Simulation summary

Ca2NiCuH6 [Fm-3m]
functional: r2SCAN, from the optical spectrum
ħω_p (Drude): 4.40 eV

Ga3Mo4Se11 [P321]
functional: HSE06
computed min. direct gap: 1.98 eV
computed band gap including spin-orbit coupling: 1.84 eV
ρ_calc: 5.36 g/cm^3
decomposition energy ΔEd (compound minus competing phases): 0 meV atom⁻¹

Ca2Cu9Au [P-6m2]
functional: r2SCAN
ρ_calc: 7.67 g/cm^3
decomposition energy ΔEd (compound minus competing phases): 32 meV atom⁻¹
atomization energy per atom: 3.72 eV atom⁻¹
DOS at the Fermi level: 0.39 per eV per atom

pyrite-type CuS2
functional: phonons alone in r2SCAN, at 300 K
electronic mean free path ℓ at T = 300 K calculated with r²SCAN: 4.5 nm

Sc2TcCu [Fm-3m]
functional: r2SCAN, harmonic
r2SCAN frequency of the lowest optical mode at Γ (negative values denote imaginary frequencies): 145 cm⁻¹
ω_max(Γ) (r2SCAN, no LO-TO splitting): 261 cm⁻¹
ω_min at cell-doubling q-points (r2SCAN, negative if imaginary): 105 cm⁻¹
largest imaginary phonon frequency (r2SCAN, given as negative, 0 if none): 0 cm⁻¹
maximum phonon wavenumber at the r2SCAN level: 285 cm⁻¹
average phonon frequency (r2SCAN): 171 cm⁻¹

TiTaO4 [Pc]
functional: r2SCAN+U
V/N: 10 Å³ per atom

CaLa5 [P-3m1]
functional: r2SCAN
magnetic moment per atom: 0.0 μ_B/atom

YScMg2 [R-3m]
functional: r2SCAN
B0: 41 GPa

PbAs2O6 [P63/mcm]
functional: HSE06
computed min. direct gap: 4.29 eV

InSbSe3 [C2/m], temperature: 600, bands: hse06, carriers: electrons, doping: 19
functional: perturbation theory (r2SCAN)
high-frequency dielectric constant used as input to AMSET: 10.9

LiAl2AsS2 [I-4m2]
functional: r2SCAN
V/N: 21 Å³ per atom

BaTiO(TeO3)2 [Ama2]
functional: r2SCAN
r2SCAN high-frequency relative permittivity: 4.99

YNiSb [P6_3mc], temperature: 300
functional: r2SCAN
r2SCAN BTE lattice thermal conductivity along c at 300 K: 3.32 W m⁻¹ K⁻¹
expt.: YNiSb (F-43m): thermal conductivity 2.3 W/(m K) (300 K, lattice part)

HfZrCu [Fmmm], (101) facet
functional: r2SCAN
specific surface energy: 1.9 J m-2

La2Sc2TeSe5 [Amm2]
functional: HSE06
computed band gap: 0.6 eV

rock-salt ThSe
functional: r2SCAN
ΔEf: -1.7 eV atom⁻¹

AgSb2As [P4mm]
functional: r2SCAN
hyperbolic window width ΔE: 0.00 eV
CIE 1976 a,b chroma: 7
L*: 93
CIELAB red–green component: -3
b* (yellowness/blueness): 7
smallest principal plasma frequency ħω_p: 5.39 eV

Cu2GeO3 [Pmmn]
functional: r2SCAN+U+rVV10
G: 36 GPa
Young's modulus E: 97 GPa

TaNS [P2_13], (221) facet
functional: r2SCAN
specific surface energy: 1.2 J m-2

MgZr4N6 [C2/m], (10-1) facet
functional: r2SCAN
specific surface energy: 1.3 J m-2

Y4SbTe3 [Pm-3m]
functional: r2SCAN+rVV10
magnetic moment per atom: 0.0 μ_B/atom

ZrAuAl [F-43m]
functional: HSE06
computed min. direct gap: 0.86 eV

Pb3MoO6 [C2/c]
functional: HSE06
ΔEf: -1.5 eV atom⁻¹

ordered BeTe0.8Se0.2 [I-4m2]
functional: HSE06
computed min. direct gap: 2.62 eV

BaGa2O4 [P21]
functional: r2SCAN
highest longitudinal piezoelectric stress constant: 0.83 C m⁻²
piezoelectric charge coefficient d33 along the direction of its maximum: 10.2 pC/N
maximum piezoelectric voltage constant g33: 103.7 mV m/N
max. piezoelectric shear coefficient d_shear: 14.4 pC/N
piezoelectric d coefficient for hydrostatic loading: 3.8 pC/N
maximum thickness-mode coupling k_t² for longitudinal bulk acoustic waves: 5.9 %

ordered LuI0.5Br2.5 [R3m]
functional: r2SCAN
ρ_calc: 3.66 g/cm^3
decomposition energy ΔEd (compound minus competing phases): 14 meV atom⁻¹
atomization energy per atom: 4.06 eV atom⁻¹

KTlGa2Te3 [P2/m], (111) facet
functional: r2SCAN+rVV10
specific surface energy: 0.4 J m-2

Y2Cu2O5 [Pna2_1]
functional: r2SCAN+U
ΔEf: -2.5 eV atom⁻¹
expt.: formation enthalpy -2210 kJ/mol (powder, 298.15 K)

Cu3In2CmO6 [C2/m], temperature: 300, grain: 50
functional: HSE06
four-phonon scattering rate normalized to the total rate for heat-carrying phonons at 300 K (BTE at the HSE06 level): 8.9 %
mean free path above which phonons carry half of the heat at 300 K (Boltzmann transport, HSE06): 56.4 nm
κL/κL,bulk for a grain size of 50 nm (HSE06, 300 K): 50 %

Na2Zn4W4SiO16F6 [C2/m]
functional: r2SCANh
computed min. direct gap: 4.51 eV
computed band gap including spin-orbit coupling: 4.37 eV
ρ_calc: 6.44 g/cm^3
decomposition energy ΔEd (compound minus competing phases): 36 meV atom⁻¹

Li3(O2)2 [P-6m2]
functional: HSE06
computed min. direct gap: 0.91 eV

BiCu2O4 [C2/c]
functional: r2SCAN+U
ΔEf: -1.0 eV atom⁻¹